51R-SiC (+0.75% [0001] uniaxial strain) was studied in r²SCAN, where its electron band mass equals 0.47 m_e. Experiment gives unstrained SiC (α, wurtzite, P63mc) an electron mass of 0.6 m_e. Within PBEsol, ordered Hf₀.₅Zr₀.₂₅Ti₀.₂₅O₂ (I4̄2m) is found to have an electron band mass of 2.74 m_e. Within PBEsol, the calcium zinc nitride Ca₂ZnN₂ (I4/mmm) (biaxially strained by +0.8% in the (001) plane) is found to have an electron band mass of 1.26 m_e. the cesium yttrium mercury selenide CsYHgSe₃ (Cmcm) was studied in PBEsol, where its electron band mass equals 0.21 m_e. Within BLYP, the yttrium scandium indium nitride YScInN₃ (Imm2) is found to have an electron band mass of 0.44 m_e. Within PBE, CaSnPbCl6 (P312) (+1.2% biaxial strain in the (0001) plane) is found to have an electron band mass of 0.65 m_e. Within PBE, ordered In₀.₅Ga₀.₅P (P3m1) (biaxially strained by -1.5% in the (101̄0) plane) is found to have an electron band mass of 0.08 m_e. As measured, In0.5Ga0.5P (alloy, F-43m) has an electron mass of 0.092 m_e (film, optically detected cyclotron resonance). the rubidium sulfide Rb₂S (Pnma) was studied in vdW-DF-C09, where its electron band mass equals 0.28 m_e. Within SCAN, MgSb2O6 (P42/mnm) is found to have an electron band mass of 0.29 m_e. Within r²SCAN, a sheet of Mo2S3Se (-1.5% uniaxial strain along a shortest lattice vector) is found to have an electron band mass of 0.48 m_e. Within WC, LiAlBiNbO6 (Pm) (remark: doubtful) is found to have an electron band mass of 1.47 m_e. the yttrium tantalum oxide YTaO₄ (P2₁) was studied in AM05, where its electron band mass equals 1.56 m_e. the gallium aluminum phosphide Ga₂AlP₃ (C222) was studied in PBE (remark: doubtful), where its electron band mass equals 0.19 m_e. the gallium aluminum antimonide GaAl₂Sb₃ (Imm2) (+2% [010] uniaxial strain) was studied in r²SCAN, where its electron band mass equals 0.17 m_e. the cadmium mercury zinc telluride CdHgZnTe₃ (Imm2) was studied in AM05, where its electron band mass equals 0.04 m_e. SnSiO4 (C2221) was studied in r²SCAN, where its electron band mass equals 0.57 m_e.